Calculated properties

tetragonal Ga3Ni2Co [P4/mmm], at 2 GPa by AM05 => volume 11.6 Å³ per atom
IrPtAl2 [Cmme] by PET-OMAD-S (machine-learned potential) => volume 14.1 Å³ per atom
tetragonal Ga2InP3 [I-4m2], +1.5% biaxial strain in the (001) plane by GFN1-xTB (tight binding) => volume 23.7 Å³ per atom
wurtzite BP [P63mc], -2% biaxial strain in the (0001) plane by PET-OMAD-S (machine-learned potential) => volume 11.2 Å³ per atom [measured: unstrained BP (F-43m): volume = 11.77 Å³/atom (diffraction)]
orthorhombic Ir2CaBaGe6 [Amm2], at 12 GPa by DFT-HSE06 => volume 18.3 Å³ per atom
tetragonal V2ScLuO8 [I-4m2] by PET-OMAD-S+D3(BJ) (machine-learned potential) => volume 12.0 Å³ per atom
tetragonal ordered PbS0.75Se0.25 [I4/mmm] by DFT-PBEsol => volume 26.3 Å³ per atom
tetragonal Cu2LaBaGe2 [P4mm] by r2SCAN+SOC => volume 23.6 Å³ per atom